Calculated properties

Crystal, Space group, Case, Functional, Result, observed
Mn4Co8ZnGaSn2, P4/mmm, -, r2SCAN, bulk modulus B_0 159 GPa, -
Ti4Be2C5, P-3m1, -, r2SCAN, V/N 9.2 Å³/atom, -
CuMnTe2, I-42d, -, r2SCAN, magnetic moment per atom 1.00 μ_B/atom, -
TiSi39C40, Pm, -, HSE06, E_f -0.26 eV atom⁻¹, -
ScZrNbMoC4, P3m1, -, r2SCAN, E_f -0.62 eV atom⁻¹, -
La2NdGa3Al2O12, I41/acd, -, r2SCAN, V/N 12.2 Å³/atom, -
Ag2ZnGeTe4, I-4, -, r2SCAN+rVV10, E_f -0.18 eV atom⁻¹, -
(112) BiGa2O4 surface, I41/amd, -, r2SCAN, γ_surf 0.86 J m-2, -
LaSiTe3, R-3, -, HSE06, theoretical smallest direct gap 1.93 eV; theoretical density 4.65 g/cc; energy above the convex hull of competing phases 67 meV per atom, -
ZrRuRhAl, P4/nmm, -, r2SCAN, theoretical density 8.68 g/cc; energy above the convex hull of competing phases -29 meV per atom; cohesive energy 6.23 eV atom⁻¹; N(E_F) 0.11 per eV per atom, -
Mn8FeGe7N16, I-4, -, r2SCAN, shear modulus of elasticity 72 GPa; Young's modulus E 187 GPa, -
Si19C4, P-43n, -, HSE06, theoretical band gap 1.48 eV, -
VO2, P21/c, -, SCAN, V/N 10.9 Å³/atom, volume 9.79 Å³/atom (diffraction)
GaSeCl, Pnnm, "gap: HSE06, wavelength: 193, period: 100, width: 30, height: 150", "r2SCAN with the gap of HSE06, with independent particles", thin-film refractive index (n) at λ = 193 nm 2.38; film extinction coefficient at 193 nm 1.19, -
TaCu3, P4/mmm, -, r2SCAN, magnetic moment per atom 0.00 μ_B/atom, -
MgPd2Ag, I4/mmm, spin-orbit: if heavy, "phonons alone in r2SCAN, at 300 K", "phonon contribution to the electrical resistivity at room temperature at the r2SCAN level, with any spin-orbit coupling (SOC) correction included 3.14 μΩ·cm; electron MFP at room temperature (r²SCAN, incl. SOC correction if any) 40.1 nm", -